First-principles data

Within PET-OMat-S (machine-learned potential), Sb2Te3 in Immm, no. 71 is found to have a volume of 33 Å³ per atom. In the lab, Sb2Te3 (R-3m) shows a volume of 31.97 Å³/atom (302 K, diffraction). Within MACE-MPA-0 (machine-learned potential), CrCS in Pmn21 (remark: doubtful: it relaxed to a cell whose proportions differ from the given one's by over 8%) is found to have a volume of 12 Å³ per atom. Within GGA-PBEsol, Al2Ni in P-3m1, no. 164 is found to have a volume of 14 Å³ per atom. Within MACE-MPA-0+D3(BJ) (machine-learned potential), SeS5 in C2, no. 5 (remark: doubtful: it relaxed to a cell whose proportions differ from the given one's by over 8%) is found to have a volume of 27 Å³ per atom. Pd in Fm-3m was studied in EAM (force field), where its volume equals 15 Å³ per atom. As measured, it has a volume of 14.75 Å³/atom (diffraction). NbW3Se8 in Pm, no. 6 was studied in r2SCAN+D3(BJ), where its volume equals 21 Å³ per atom. Within GGA-PBEsol, HfZrTi2O8 in P1, no. 1 is found to have a volume of 11 Å³ per atom. Within GGA-PBEsol, EuCo2As2 in I4/mmm, no. 139 is found to have a volume of 16 Å³ per atom. Within DFT-LDA, SnSb2Te4 in R-3m is found to have a volume of 31 Å³ per atom. Experimentally, it has a volume of 31.94 Å³/atom (diffraction). Within DFT-LDA, Nb2Sn2S5Se3 in Cm is found to have a volume of 22 Å³ per atom. Al3In2GaP3As3 in Cm, no. 8 was studied in revPBE+D3(BJ), where its volume equals 23 Å³ per atom. Within GFN1-xTB (tight binding), LiAg4Cl5 in P-1, no. 2 is found to have a volume of 20 Å³ per atom.